DFT results

Measurements on undoped In2S3 (beta, tetragonal, I41/amd) find a band gap of 2.0 eV (single crystal, optical absorption). Within GW (G0W0@r2SCAN), a Bi substitutional on In in ε-In2S3 (1 of 16 replaced) is found to have a theoretical largest spacing between adjacent energy levels near the Fermi level of 1.337 eV and a theoretical E_LUMO − E_HOMO of 1.337 eV.
Within r²SCAN, Pb6Se5Te (P-3m1, #164) (remark: doubtful) is found to have an electron effective mass m* of 0.16 mₑ.